Calculated properties

## Ta4Ga2N [#55], neutral N-site vacancy, 28-atom host supercell
PBEsol results
density of states within about 0.4 eV of the Fermi level: 0.524 states/eV per atom

## ordered Ta0.5Nb0.5Mo6 [#148]
PBEsol results
volume: 15.6 Å³/atom

## B2 RuSi, Sb at the Ru position, sublattice concentration 1/16
HSE06 results
remark: doubtful: it includes the strain energy of another functional's geometry
substitution energy: 7.76 eV

## elpasolite-type K2LiFeF6, O at the F position, sublattice concentration 1/24
PBEsol results
net spin moment of the cell: 19 μB
largest spin moment on one atom: 4.026 μB

## Ba2Pt3CuGe4 [#115], neutral antisite Cu on the Pt sublattice (4-fold site), 30-site supercell, all Δμ = 0 relative to the elemental phases
PBEsol results
formation energy: 1.00 eV

## Fe4CoGa2 [R-3m], Mn substituting for Fe (next to 3 Co, 7 Fe and 4 Ga), 1 in 16
r2SCAN results
density of states within about 0.4 eV of the Fermi level: 0.598 states/eV per atom
spin polarisation near the Fermi level: -40.85 %
net spin moment of the cell: 47.02 μB
largest spin moment on one atom: 3.454 μB

## VMo3Ge8 [Immm]
PET-OMAD-S (machine-learned potential) results
formation energy: -0.24 eV/atom

## MgRh2Si [#63], (001) surface, slab thickness = 17.5 Å
r2SCAN results
work function: 3.94 eV

## Ta4MoCr [#123], (110) surface, slab thickness = 4.5 Å
HSE06 results
remark: doubtful: it includes the strain energy of another functional's geometry
surface energy: 2.84 J/m2

## HfS3 [#11], In at the S position (site 1 of 3), 4.17% In doping
HSE06 results
remark: doubtful
net spin moment of the cell: 1 μB

## NbMnCoGa [F-43m], (110) surface, 4.2 Å film
PBEsol+DMFT results
largest lasting moment of a d shell in the paramagnet: 2.000 μB
largest instantaneous moment of a d shell: 2.679 μB
mass enhancement of the quasiparticles: 3.271

## VS3 [#2]
rev-vdW-DF2 results
volume: 17.2 Å³/atom

## SrZn2As2, slab cut parallel to the (100) plane, ca. 8 Å thick, in the ordered crystal's own setting
HSE06 results
calculated band gap: 0.43 eV

## trirutile MgBi2O6, Ti at the Bi position, sublattice concentration 1/8
HSE06 results
calculated widest gap near the Fermi level: 1.339 eV
calculated gap between filled and empty levels: 0.000 eV
experiment: MgBi2O6 (P42/mnm): optical gap = 1.8 eV (at an unstated temperature, on a degenerate n-type polycrystal)

## Nb4Rh [#166], neutral Nb-site vacancy (next to 5 Nb and 3 Rh), 35-atom host supercell
r2SCAN results
mean outward shift of the defect site's first shell of neighbours: -0.038 Å
largest shift of a host atom: 0.155 Å

## ZrPdIn2 [#63], (001) surface, slab thickness = 6.9 Å
optB88-vdW results
density of states within about 0.2 eV of the Fermi level: 0.882 states/eV per atom